When Ba3 Cs1 Li3 Pt3 [P4/nmm] is calculated with r²SCAN+rVV10, the heat of formation is -0.51 eV per atom. When As1 Cu3 S4 [R3m] is calculated with DFT-r2SCAN, the heat of formation is -0.12 eV per atom. As measured, As1 Cu3 S4 (Pmn21) has a formation enthalpy of -172.2 kJ/mol (powder, 298 K, EMF). When W8SnBi [P4/mmm] is calculated with r²SCAN+rVV10, the heat of formation is 0.11 eV per atom. We ran DFT-r2SCAN on ScTa2O6 [P321] and found that its heat of formation is -3.18 eV per atom. We ran DFT-r2SCAN on Pt2 Si3 [Pnma] and found that its heat of formation is -0.54 eV per atom. When BiF3 [Pnma] is calculated with DFT-r2SCAN, the heat of formation is -2.62 eV per atom. When it is measured, the formation enthalpy is -899.6 kJ/mol (solution calorimetry). We ran r²SCAN+rVV10 on As1 O7 Rb1 Si2 [P4<sub>2</sub>/m] and found that its heat of formation is -2.36 eV per atom. We ran DFT-r2SCAN on Cs2 O12 Re1 Ta3 [P4<sub>3</sub>32] and found that its heat of formation is -2.71 eV per atom.